With PET-OMAD-S (machine-learned potential), we obtain for SnSi7 [P-43m] an estimated Vickers hardness (empirical correlation) of 6.238 GPa, a longitudinal acoustic velocity (polycrystalline average) of 6.660 km s⁻¹, a shear sound speed (polycrystalline) of 3.689 km s⁻¹ and a Debye characteristic temperature from elastic data of 439.6 K. As measured, GaSb (F-43m) has a Knoop hardness of 450 kgf/mm² (25 g load, orientation-dependent), a longitudinal speed of sound of 4.3 km/s, a transverse speed of sound of 2.52 km/s and a Debye temperature of 269 K (cubic, 300 K). Calculations on zincblende GaSb with PBE (remark: doubtful) yield an estimated Vickers hardness (empirical correlation) of 4.158 GPa, a longitudinal acoustic velocity (polycrystalline average) of 3.925 km s⁻¹, a shear sound speed (polycrystalline) of 2.282 km s⁻¹ and a Debye characteristic temperature from elastic data of 242.4 K. Calculations on Sn5Si3 [P-43m] with PET-OMat-S (machine-learned potential) yield an estimated Vickers hardness (empirical correlation) of 4.610 GPa, a longitudinal acoustic velocity (polycrystalline average) of 4.306 km s⁻¹, a shear sound speed (polycrystalline) of 2.553 km s⁻¹ and a Debye characteristic temperature from elastic data of 270.8 K. When GaP (F-43m) is measured, the Knoop hardness is 8.34 GPa, the longitudinal speed of sound is 6.32 km/s (298 K), the transverse speed of sound is 3.75 km/s and the Debye temperature is 445 K (cubic, 300 K). Calculations on zinc-blende GaP [F-43m] with MACE-MPA-0 (machine-learned potential) yield an estimated Vickers hardness (empirical correlation) of 6.224 GPa, a longitudinal acoustic velocity (polycrystalline average) of 5.811 km s⁻¹, a shear sound speed (polycrystalline) of 3.209 km s⁻¹ and a Debye characteristic temperature from elastic data of 386.6 K. Experimentally, Ge (Fd-3m) has a Knoop hardness of 800 kgf/mm² (diamond, 298 K), a longitudinal speed of sound of 5.41 km/s, a transverse speed of sound of 3.207 km/s (cubic, 0 K) and a Debye temperature of 373 K (calorimetric). With GFN1-xTB (tight binding), we obtain for diamond-cubic Ge [Fd-3m] an estimated Vickers hardness (empirical correlation) of 5.191 GPa, a longitudinal acoustic velocity (polycrystalline average) of 4.831 km s⁻¹, a shear sound speed (polycrystalline) of 2.637 km s⁻¹ and a Debye characteristic temperature from elastic data of 301.9 K. In the lab, AlP (F-43m) shows a Knoop hardness of 500 kgf/mm² (zincblende) and a Debye temperature of 687 K (300 K). Calculations on B3 AlP with GFN1-xTB (tight binding) yield an estimated Vickers hardness (empirical correlation) of 5.720 GPa, a longitudinal acoustic velocity (polycrystalline average) of 7.330 km s⁻¹, a shear sound speed (polycrystalline) of 4.113 km s⁻¹ and a Debye characteristic temperature from elastic data of 490.2 K. Calculations on InB3P4 [P-43m] with PET-MAD-S 1.6 (machine-learned potential) yield an estimated Vickers hardness (empirical correlation) of 11.53 GPa, a longitudinal acoustic velocity (polycrystalline average) of 7.832 km s⁻¹, a shear sound speed (polycrystalline) of 4.494 km s⁻¹ and a Debye characteristic temperature from elastic data of 604.0 K. With PBE, we obtain for In3GaAs4 [P-43m] (remark: doubtful) an estimated Vickers hardness (empirical correlation) of 3.176 GPa, a longitudinal acoustic velocity (polycrystalline average) of 3.875 km s⁻¹, a shear sound speed (polycrystalline) of 1.998 km s⁻¹ and a Debye characteristic temperature from elastic data of 219.0 K.